Computed values

According to evGW0@PBEsol, tetragonal silver aluminium selenide [P-4m2] has a computed Eg^dir of 1.753 eV. Experiment gives AgAlSe2 (chalcopyrite, I-42d) a band gap of 2.55 eV.

According to evGW@r²SCAN, cubic InMgF3 [Pm-3m] has a computed Eg^dir of 5.840 eV.

At the evGW0@r²SCAN level, LiCaCO3F [P-6m2] shows a computed Eg^dir of 7.025 eV.

At the DD-r²SCANH level, monoclinic ordered Al0.25Ga0.75O [C2] shows a computed Eg^dir of 4.513 eV.

At the DFT-HSE06 level, monoclinic silicon dioxide [C2] shows a computed Eg^dir of 7.533 eV. When SiO2 (P42/mnm) is measured, the optical gap is 8.75 eV (single crystal, 290 K, optical absorption threshold).

At the WC level, tetragonal ordered Mg0.5Zn0.5O [P-4m2] shows a computed Eg^dir of 1.900 eV. As measured, Mg0.5Zn0.5O (alloy, P63mc) has a band gap of 4.5 eV (film).

According to TPSSh, monoclinic ordered K0.5Rb0.5TlO [Cm] has a computed Eg^dir of 2.397 eV.

At the DFT-HSE06 level, In2PAs [P3m1] shows a computed Eg^dir of 0.825 eV.

At the r²SCAN+D3(BJ) level, wolframite-type ScTaO4 [P2/c] (-1% uniaxial strain along [100]) shows a computed Eg^dir of 4.694 eV.

According to DFT-HSE06, Sc2BiAsO6 [R3m] has a computed Eg^dir of 4.956 eV.

At the HISS level, triclinic TeS [P1] shows a computed Eg^dir of 1.665 eV.

At the PBEsol+D3(BJ) level, hexagonal magnesia [P63mc] shows a computed Eg^dir of 3.465 eV. Measurements on MgO (rock-salt, Fm-3m) find a band gap of 7.8 eV (approximate).

According to DFT-r2SCAN, MgScCuTe3 [P21/m] has a computed Eg^dir of 0.551 eV.

According to N12-SX, rhombohedral ordered In0.75Ga0.25Se0.5S0.5 [R3m] (+2% biaxial strain parallel to (0001)) has a computed Eg^dir of 1.184 eV.

According to DFT-HSE06, tetragonal ordered GaP0.75Sb0.25 [I-42m] has a computed Eg^dir of 1.627 eV.

At the HSE06+D3(BJ) level, GeS2 [P42/nmc] shows a computed Eg^dir of 2.550 eV.

According to rMS-RPBEl, orthorhombic magnesium cyanamide [Pnma] (at p = 6 GPa) has a computed Eg^dir of 4.782 eV.

At the DFT-HSE06 level, tetragonal ScGaAlN3 [I4mm] shows a computed Eg^dir of 1.979 eV.

At the MS-PBEl level, AgGaSTe [I212121] shows a computed Eg^dir of 0.738 eV.

At the rVV10 level, monoclinic ordered WSe0.5STe0.5 [Cm] shows a computed Eg^dir of 0.616 eV.

According to B3LYP, rhombohedral ordered Mg0.2Cd0.4Hg0.4Te [R3m] (-1% biaxial strain parallel to (0001)) (remark: doubtful: the k-mesh, or the interpolation on it, may be too coarse) has a computed Eg^dir of 1.165 eV.

According to DFT (LDA), cubic Ca4Po3Te [Pm-3m] (+1.2% biaxial strain parallel to (001)) has a computed Eg^dir of 1.304 eV.

According to revM11, tetragonal ordered GaP0.5As0.25Sb0.25 [I-42m] has a computed Eg^dir of 5.362 eV.

According to DFT-HSE06, rhombohedral Pb3ZnS2Se2 [R3m] (lattice fixed to that of Pb3CdS2Se2) has a computed Eg^dir of 1.201 eV.